Task: estimate the PET-OMat-S (machine-learned potential) result for hexagonal Lu₂GaP₃ in No. 187.
Answer: ΔEf -0.9 eV atom⁻¹

Q: What does rev-vdW-DF2 give for monoclinic HfPtS₄ in No. 10 ((100) in-plane biaxial strain of -3.6%, no out-of-plane cell relaxation)?
A: The directional harmonic mean hole mass ⟨1/mh*⟩⁻¹ is 0.532 m_0, the total energy per atom referenced to zero strain is 28.84 meV atom⁻¹ and the average in-plane stress (tensile positive) is -6.604 GPa.

Q: What does HSE06 hybrid DFT give for trigonal SiGe in No. 164 ((0001) biaxial strain, ε = -1.2%)?
A: The calculated lowest direct band-gap energy E_dir is 1.234 eV.

Task: estimate the PET-OMat-S (machine-learned potential) result for orthorhombic Ta₃CN₂ in No. 38 (+2.4% [100] uniaxial strain).
Answer: total energy per atom referenced to zero strain 11.58 meV atom⁻¹ and uniaxial tensile stress (negative in compression) 12.91 GPa

Task: estimate the CHGNet 0.3.0 (machine-learned potential) result for monoclinic zirconium titanate in No. 7 ((010) in-plane biaxial strain of -3.6%, no out-of-plane cell relaxation).
Answer: total energy per atom referenced to zero strain 37.58 meV atom⁻¹ and average in-plane stress (tensile positive) -16.41 GPa

Task: estimate the DFT (PBE) result for rhombohedral BeCd₃Hg₃S₇ in No. 160.
Answer: CBM effective mass 0.07 m_0

Q: What does PW91 give for W in Im-3m (+1.5% biaxial strain in the (110) plane)?
A: The calculated VBM–CBM gap is 0.0 eV.
Measurements on unstrained W (Im-3m) find a band gap of 0 eV (a metal, no gap).

Task: estimate the DFT (PBE) result for monoclinic PbSi₂ in No. 12.
Answer: volume per atom 26 Å^3/atom

Task: estimate the PBE+U result for Na6Li2Ni5O10 in Cm.
Answer: calculated E_CBM − E_VBM over the mesh k-points only (may exceed the true Eg, taken as 0 if below 0.1 eV) 1.05 eV

Q: What does DFT (PBEsol) give for rhombohedral CdSnPSb in No. 160?
A: The ΔEf is 0.1 eV atom⁻¹.

Task: estimate the PBE+SOC result for EuGe2-type calcium disilicide.
Answer: mean density of states in a window of roughly ±0.2 eV centred on EF 0.195 states/eV per atom and average Fermi velocity 6.476 10⁵ m/s

Q: What does PET-OMat-S (machine-learned potential) give for InBNSb in P3m1 (remark: without LO-TO splitting)?
A: The highest phonon wavenumber at q = 0 (without LO–TO splitting) is 812 cm-1.